PBE+D3 predicts that SnGeS2Te2 [Pm] (remark: doubtful: this method may have relaxed the cell to another structure than the given one) has a cell volume per atom of 28 Å^3/atom. SevenNet-l3i5 (machine-learned potential) predicts that CSn [P6_3mc] has a cell volume per atom of 16 Å^3/atom. PBE+U predicts that As2Ni2O8V [P2_1/c] has a cell volume per atom of 12 Å^3/atom. PBE gives Th2S3-type O3Ti2 [Pnma] ((001) biaxial strain, ε = +1%) a cell volume per atom of 9 Å^3/atom. Experimentally, unstrained O3Ti2 (R-3c) has a volume of 10.53 Å³/atom (diffraction). LDA predicts that Al2InN3 [Immm] has a cell volume per atom of 10 Å^3/atom. PBE predicts that CaCu3Zn2 [Cmmm] has a cell volume per atom of 16 Å^3/atom. SevenNet-l3i5 (machine-learned potential) predicts that FeGeRh [P-62m] has a cell volume per atom of 14 Å^3/atom. PBE predicts that Pb2SeSO6 [Pm] has a cell volume per atom of 16 Å^3/atom.